| crystal | space group | case | theory | remark | result | experimental value |
|---|---|---|---|---|---|---|
| tetragonal GeZrO4 | No. 115 | - | DFT (LDA) | doubtful: it includes the strain energy of another functional's geometry | formation enthalpy -2.7 eV/atom | - |
| tetragonal Sn2Ge2Se3Te | No. 123 | - | DFT-r2SCAN | - | volume 26 Å^3/atom | - |
| orthorhombic Ca3NAs | - | (010) plane strained biaxially by +1.5% | DFT-PBEsol | - | volume 21 Å^3/atom | unstrained Ca3NAs (Pnma): volume = 21.54 Å³/atom (diffraction) |
| orthorhombic Ba3Ti2O7 | No. 42 | - | AM05 | - | volume 14 Å^3/atom | - |
| BiAlN2 | P4/mmm | - | DFT-PBEsol | - | crystal density 8.263 g/cm³; average distance from each atom to its closest neighbor 2.354 Å; a-axis lattice constant 3.357 Å; unit-cell parameter c 4.708 Å; mean distance d_avg of the 6 nearest atoms from the Bi site 2.367 Å | - |
| trigonal PbCdI4 | No. 156 | - | PBE+D3(BJ) | - | formation enthalpy -0.9 eV/atom | - |
| monoclinic ScCu2InO4 | No. 10 | (001) plane strained biaxially by -1% | revPBE | - | strain energy 1.621 meV/atom; average in-plane normal stress (+ tensile, − compressive) -1.851 GPa | - |
| trigonal ordered Al0.5Ga0.5N | No. 156 | -1.5% [1-100] uniaxial strain | GW (G0W0 from PBE) | - | calculated energy band gap 4.0 eV | - |
| monoclinic Li7TaAs4 | No. 15 | - | DFT-r2SCAN | - | volume 19 Å^3/atom | - |
| orthorhombic CrFeNi2 | No. 47 | biaxially strained by +1.6% in the (001) plane, cell otherwise fixed | MEAM (force field) | - | strain energy 7.372 meV/atom; average in-plane normal stress (+ tensile, − compressive) 6.190 GPa | - |
| trigonal ordered GaSe0.875S0.125 | No. 156 | - | DFT (LDA) | - | reciprocal of the direction-averaged inverse hole effective mass 0.206 m_e | - |
| hexagonal V2WMoTe8 | No. 187 | - | DFT-PBE | - | calculated energy band gap 0.0 eV | - |
| HfMoSi | Pnma | +2.25% shear strain between [010] and [001] | DFT-PBEsol | - | DOS within ~0.4 eV of EF 0.432 states/eV per atom; strain energy 3.362 meV/atom; shear stress τ 2.974 GPa | - |
| Cd2ZnF6 | P-3m1 | - | SevenNet-l3i5 (machine-learned potential) | - | elastic constant C44 43.32 GPa; Hill-averaged Poisson ratio 0.406; longitudinal acoustic velocity (polycrystalline average) 4.543 km s⁻¹; transverse sound velocity vt of the polycrystalline aggregate 1.807 km s⁻¹; elastic-constant Debye temperature TD 260.1 K | - |
| VW4 | Fmmm | - | PET-OMAD-S (machine-learned potential) | - | volume 15 Å^3/atom | - |
| BiCl3 | - | sheet, -1.6% uniaxial strain in its plane, at right angles to a shortest lattice vector | DFT-PBE | - | average distance from each atom to its closest neighbor 2.749 Å; distance between the outermost atomic planes 3.142 Å; min. Cl–1NN distance 2.747 Å; longest Cl bond length in the first coordination shell 2.752 Å; resulting in-plane strain in the transverse direction 0.972 % | - |